As measured, Mg2Sn (Fm-3m) has a volume of 25.73 Å³/atom (diffraction). With vdW-DF2, we obtain for cubic dimagnesium stannide a volume per atom of 27.8 Å³/atom. Measurements on YbVO4 (I41/amd) find a volume of 12.87 Å³/atom (diffraction). Calculations on zircon-type ytterbium vanadate with vdW-DF3-opt2 yield a volume per atom of 13.0 Å³/atom. As measured, NiB (Cmcm) has a volume of 8.02 Å³/atom (diffraction). With vdW-DF3-opt2, we obtain for CrB-type nickel monoboride a volume per atom of 8.0 Å³/atom. In experiments on Ni3P (I-4), the volume is 10.98 Å³/atom (diffraction). Calculations on Ni3P in I-4 with PBE0 yield a volume per atom of 10.5 Å³/atom. With r2SCANh, we obtain for calcium tantalum oxynitride in Pmc2<sub>1</sub>, #26 a volume per atom of 12.2 Å³/atom. Calculations on CdI2-type manganese diiodide with DFT (PBEsol) yield a volume per atom of 32.6 Å³/atom. Experiment gives YH2 (Fm-3m) a volume of 12.02 Å³/atom (diffraction). Calculations on delta-YH2 in Fm-3m with r2SCAN0 yield a volume per atom of 11.7 Å³/atom. Experimentally, TiS2 (P-3m1) has a volume of 18.96 Å³/atom (diffraction). Calculations on 1T-titanium(IV) sulfide with vdW-DF-cx yield a volume per atom of 18.3 Å³/atom.